Computed values

According to PET-MAD-S 1.6 (machine-learned potential), Be3CdTe4 (space group I-42m, tetragonal) has an elastic constant C44 of 37.76 GPa, a Poisson's ratio (Hill average) of 0.259, a longitudinal speed of sound in a polycrystal of 4.111 km/s, a transverse speed of sound in a polycrystal of 2.344 km/s and an elastic Debye temperature of 263.9 K.
At the PET-OMat-S (machine-learned potential) level, Zr3Hf2C2N3 (space group I4/mmm, tetragonal) shows an elastic constant C44 of 136.4 GPa, a Poisson's ratio (Hill average) of 0.229, a longitudinal speed of sound in a polycrystal of 6.894 km/s, a transverse speed of sound in a polycrystal of 4.088 km/s and an elastic Debye temperature of 583.8 K.
At the SevenNet-0+D3(BJ) (machine-learned potential) level, Li2TeCl6 (space group P-31m, trigonal) shows an elastic constant C44 of 4.79 GPa and a Poisson's ratio (Hill average) of 0.269.
Experimentally, Fe3Si (Fm-3m) has a C44 of 135 GPa (single crystal, 293 K, ultrasonic) and a Debye temperature of 501 K (from elastic constants at 0 K). According to SevenNet-0 (machine-learned potential), Fe3Si (space group Fm-3m) has an elastic constant C44 of 101.4 GPa, a Poisson's ratio (Hill average) of 0.375, a longitudinal speed of sound in a polycrystal of 6.041 km/s, a transverse speed of sound in a polycrystal of 2.698 km/s and an elastic Debye temperature of 407.5 K.